| formula | symmetry | case | functional | remark | result | lab value |
|---|---|---|---|---|---|---|
| CdSeO4 | Cmcm | - | PBE+D3 | - | hole mass (harmonic mean over directions) 1.701 m_e | - |
| cubic BaTiO3 | - | +0.5% [110] uniaxial strain | r²SCAN | - | energy relative to the unstrained cell 0.299 meV/atom; uniaxial stress, positive in tension 1.494 GPa | - |
| ordered Zr0.5Ti0.5Se2 | Pmmn | - | HSEsol | doubtful: the step to a band edge, which was taken from another method's bands, may not hold here | computed smallest direct gap 0.943 eV | - |
| ordered WS1.5Te0.5 | P3m1 | -2.4% [1-100] uniaxial strain | revPBE | - | computed band gap 0.63 eV | - |
| CaAl2TiO6 | P4/mmm | - | PBEsol | - | mean electron effective mass 0.85 electron masses | - |
| ordered Mg0.5Cd0.25Zn0.25Se | P3m1 | - | BLYP+D3(BJ) | - | lowest optical phonon at the zone centre (negative if imaginary) 33.02 cm⁻¹ | - |
| ordered HgSe0.4Te0.6 | R3m | - | PBEsol | - | lattice constant a 4.508 Å; lattice constant c 55.14 Å; density 7.926 g/cm³; mean distance to the nearest neighbour 2.724 Å | - |
| Sc2InGaO6 | R32 | R32 order with 100% unlike pairs | LDA | - | computed band gap 2.95 eV | - |
| Fe2PtNi | Cmmm | - | PBEsol | - | density of states within about 0.2 eV of the Fermi level 0.626 states/eV per atom; mean Fermi velocity 4.246 10⁵ m/s; spin polarisation near the Fermi level -39.26 %; largest spin moment on one atom 2.664 μB | - |
| KLiTe2 | P63/mmc | - | AM05 | - | lowest optical phonon at the zone centre (negative if imaginary) -35.36 cm⁻¹ | - |
| ordered Ge0.5Si2.5N4 | R-3m | - | PBE | - | lattice constant a 5.561 Å; lattice constant c 13.69 Å; density 4.418 g/cm³; mean distance to the nearest neighbour 1.828 Å; shortest distance from N to its first shell of neighbours 1.787 Å; longest distance from N to its first shell of neighbours 1.965 Å | - |
| InS | - | sheet | PBE | - | electron affinity 4.65 eV | - |
| ZrTa4C5 | C2/m | - | PET-OMat-S (machine-learned potential) | - | volume 11.5 Å³ per atom | - |
| rock-salt YS | Fm-3m | - | LDA | - | volume 19.8 Å³ per atom | volume 20.65 Å³/atom (diffraction) |
| Sr2MnSnO6 | I4/m | - | PBEsol | - | density 6.141 g/cm³; mean distance to the nearest neighbour 2.052 Å; lattice constant a 5.501 Å; lattice constant c 7.950 Å; mean distance from the Mn site to its 6 nearest neighbours 1.909 Å | - |
| ordered Hg0.5Zn0.5S0.75Se0.25 | P3m1 | - | r²SCAN | without LO-TO splitting | highest zone-center phonon frequency 328 cm⁻¹ | - |
| SnSi5 | I-4m2 | - | PBEsol | - | volume 22.1 Å³ per atom | - |
| scheelite-type LuVO4 | I41/a | - | PBEsol | - | formation energy -3.05 eV per atom | - |
| CuIn2O4 | Fd-3m | - | MACE-MPA-0 (machine-learned potential) | - | volume 13.2 Å³ per atom | CuIn2O4 (I4/mmm): volume 13.51 Å³/atom (diffraction) |
| WTiMo2Te8 | Pmm2 | - | rVV10 | - | lattice constant a 3.633 Å; lattice constant b 14.03 Å; lattice constant c 6.331 Å; density 7.434 g/cm³; mean distance to the nearest neighbour 2.772 Å | - |
| Pb3SnTi2O9 | Cm | - | LDA+U | - | mean electron effective mass 1.33 electron masses | - |
| Mg6AuAg | P4/mmm | - | PET-OMat-S (machine-learned potential) | - | formation energy -0.22 eV per atom | - |
| rocksalt HgS | Fm-3m | - | r²SCAN+D4 | doubtful: it includes the strain energy of another functional's geometry | energy relative to the P3221 structure 154.7 meV/atom | - |
| YNi2Si2 | I4/mmm | +1% [001] uniaxial strain | PBEsol | - | mean transverse strain -0.347 % | - |
| Ba4AlFeNb2O12 | Amm2 | - | HSE06 | - | net magnetic moment 0.25 μB per atom | - |
| W2MoGeSi5 | I4mm | - | PET-MAD-S 1.6 (machine-learned potential) | - | volume 13.6 Å³ per atom | - |
| GeC5Si2 | Cm | +1% [100] uniaxial strain | LDA | - | computed smallest direct gap 1.775 eV | - |
| H2ZnO2 | - | free-standing 2D crystal, under an in-plane biaxial strain of +2% | PBEsol | - | height between the outermost atoms 3.937 Å; shortest distance from Zn to its first shell of neighbours 2.121 Å; longest distance from Zn to its first shell of neighbours 2.121 Å | - |
| Sr2NiWO6 | P4/mbm | - | PBEsol | - | density 7.112 g/cm³; mean distance to the nearest neighbour 2.042 Å; lattice constant a 5.468 Å; lattice constant c 8.025 Å | Sr2NiWO6 (tetragonal double perovskite, I4/m): density 6.97 g/cm³ (powder, nanostructure, 292 K, X-ray density, nanocrystalline, 49 nm crystallites, XRD Rietveld refinement) |
| MnBi2Te4 | - | sheet | vdW-DF | - | electron affinity 3.94 eV | - |
| Tl2NiF5 | Cmcm | - | r²SCAN | - | largest spin moment on one atom 1.630 μB | - |
| GaAlBN3 | Cm | at 16 GPa | rev-vdW-DF2 | - | volume 8.7 Å³ per atom | - |